{"compound": "Mo2S3Te", "system": "sheet", "method": "GAM", "remark": "doubtful", "electron effective mass m* [m_0]": 0.69}
{"compound": "tetragonal Zr2FeNi9", "space_group": "P4/mmm, No. 123", "method": "GGA-PBEsol", "heat of formation [eV atom⁻¹]": -0.3}
{"compound": "orthorhombic Sr2ZnPBi", "space_group": "Cmc21, No. 36", "system": "at 4 GPa", "method": "PET-MAD-S 1.6+D3(BJ) (machine-learned potential)", "average volume per atom [Å3/atom]": 26}
{"compound": "rhombohedral boron monoselenide", "space_group": "R-3m, No. 166", "system": "at 2 GPa", "method": "HSE03", "calculated Eg [eV]": 2.3}
{"compound": "Ba4Si3O10", "space_group": "I4/mmm", "method": "SOGGA11", "electron effective mass m* [m_0]": 0.51}
{"compound": "KBrCl6", "space_group": "C2/m", "system": "+1.5% shear strain between [100] and [010]", "method": "r2SCAN meta-GGA", "calculated smallest direct gap [eV]": 2.321}
{"compound": "tetragonal niobium monosulfide", "space_group": "I41md, No. 109", "method": "rSCAN", "density of states within about 0.2 eV of the Fermi energy [states/eV per atom]": 0.545, "mean Fermi velocity ⟨vF⟩ [10⁵ m/s]": 4.723}
{"compound": "triclinic C6H16Al2Cl4N2", "space_group": "P-1, No. 2", "method": "GLLB-SC", "hole effective mass (harmonic mean over directions) [m_0]": 3.587}
{"compound": "trigonal BaAlAsPO8", "space_group": "P3m1, No. 156", "system": "[1-100]–[0001] shear strain: +3.6%", "method": "r2SCAN+D4", "calculated Eg [eV]": 0.0}
{"compound": "tetragonal Hg2Cd5S7", "space_group": "I-4m2, No. 119", "method": "r2SCAN meta-GGA", "stiffness matrix element C13 [GPa]": 54.11, "stiffness matrix element C33 [GPa]": 71.19, "stiffness matrix element C44 [GPa]": 24.67, "Poisson's ratio νH in the Hill approximation": 0.375, "polycrystalline longitudinal elastic wave velocity vl [km/s]": 3.852, "isotropic aggregate VS [km/s]": 1.721}
{"compound": "Cu9ZnGa2", "space_group": "P4/mmm", "method": "GGA-PBEsol", "average volume per atom [Å3/atom]": 12}
{"compound": "monoclinic Mg2Ge2P3As", "space_group": "Pm, No. 6", "system": "uniaxial [001] strain of -2%", "method": "GGA-PBEsol", "average volume per atom [Å3/atom]": 23}
{"compound": "cubic MgCdGe", "space_group": "F-43m, No. 216", "system": "uniaxial [111] strain of +0.75%", "method": "r2SCAN+D3(BJ)-ATM+SOC", "E(ε) − E(0) [meV/atom]": 0.373, "σ_uniaxial (tensile > 0) [GPa]": 0.735}
{"compound": "chalcopyrite copper gallium disulfide", "system": "(110) in-plane biaxial strain of -2.4%", "method": "B1WC", "calculated Eg [eV]": 2.1, "experiment": "unstrained CuGaS2 (chalcopyrite, I-42d): band gap = 2.5 eV (298 K, direct)"}
{"compound": "Pb2P2O5", "space_group": "Immm", "method": "r2SCAN meta-GGA", "density of states within about 0.2 eV of the Fermi energy [states/eV per atom]": 0.125}
{"compound": "rhombohedral Pb2AuO2I", "space_group": "R-3m, No. 166", "method": "GGA-PBEsol", "incompressibility [GPa]": 55}
{"compound": "orthorhombic UCdO4", "space_group": "Cmmm, No. 65", "system": "uniaxial [001] strain of +1.6%", "method": "PBEsol+U+SOC", "calculated Eg [eV]": 2.4}
{"compound": "tetragonal Ti2Si3", "space_group": "P-4c2, No. 116", "method": "GGA-PBEsol", "density of states within about 0.4 eV of the Fermi energy [states/eV per atom]": 0.779}
{"compound": "tetragonal Zr5NiZn4", "space_group": "P4/mmm, No. 123", "system": "(001) in-plane biaxial strain of +0.8%", "method": "GGA-PBEsol", "E(ε) − E(0) [meV/atom]": 0.598, "mean biaxial stress (tension positive) [GPa]": 0.707}
{"compound": "cubic TaSTe", "space_group": "F-43m, No. 216", "method": "PET-OMat-S (machine-learned potential)", "remark": "doubtful: the cell is unstable against strain in DFT", "incompressibility [GPa]": 57}
{"compound": "monoclinic Rh3AgCu4", "space_group": "Cm, No. 8", "method": "r2SCAN meta-GGA", "average volume per atom [Å3/atom]": 13}
{"compound": "monoclinic RbKCu4Cl4I2", "space_group": "Pm, No. 6", "system": "(100) in-plane biaxial strain of +3%", "method": "GGA-PBEsol", "E(ε) − E(0) [meV/atom]": 2.119, "mean biaxial stress (tension positive) [GPa]": 0.460}
{"compound": "orthorhombic YCu2BiO2Se2", "space_group": "Cmm2, No. 35", "system": "chemically ordered, P4mm", "method": "GGA-PBEsol", "average volume per atom [Å3/atom]": 16}
{"compound": "monoclinic calcium disulfide", "space_group": "C2/c, No. 15", "method": "MACE-MPA-0 (machine-learned potential)", "average volume per atom [Å3/atom]": 23}
{"compound": "monoclinic Pb3MoO6", "space_group": "C2/m, No. 12", "system": "(001)-plane biaxial strain: -3%, cell clamped out of plane", "method": "r2SCAN meta-GGA", "hole effective mass (harmonic mean over directions) [m_0]": 0.535, "median of the optical transition energies [eV]": 4.466, "E(ε) − E(0) [meV/atom]": 20.54, "mean biaxial stress (tension positive) [GPa]": -7.094}
{"compound": "tetragonal InGa2Al2P5", "space_group": "I-4m2, No. 119", "system": "(001) in-plane biaxial strain of -4.5%", "method": "GGA-PBEsol", "E(ε) − E(0) [meV/atom]": 36.52, "mean biaxial stress (tension positive) [GPa]": -6.385}
{"compound": "AgAuS", "space_group": "Ima2", "method": "r2SCAN+D3(BJ)", "average volume per atom [Å3/atom]": 22}
{"compound": "orthorhombic manganese disulfide", "space_group": "Fmm2, No. 42", "method": "vdW-DF-cx", "average volume per atom [Å3/atom]": 16, "experiment": "MnS2 (Pa-3): volume = 18.76 Å³/atom (diffraction)"}
{"compound": "tetragonal NbCrMo6", "space_group": "P4/mmm, No. 123", "method": "r2SCAN meta-GGA", "density of states within about 0.2 eV of the Fermi energy [states/eV per atom]": 0.543}
{"compound": "rhombohedral RuNi3Ti3Al", "space_group": "R3m, No. 160", "method": "SevenNet-0 (machine-learned potential)", "remark": "without LO-TO splitting", "top zone-centre optical mode [cm-1]": 313}
{"compound": "rhombohedral Ge3Bi2Se6", "space_group": "R3m, No. 160", "system": "at 1.5 GPa", "method": "rev-vdW-DF2", "density of states within about 0.4 eV of the Fermi energy [states/eV per atom]": 0.217}
{"compound": "orthorhombic Mg2VPN4", "space_group": "Fmm2, No. 42", "method": "MS-B86bl", "density of states within about 0.4 eV of the Fermi energy [states/eV per atom]": 0.193, "largest local spin magnetic moment μ_spin [μ_B]": 1.649}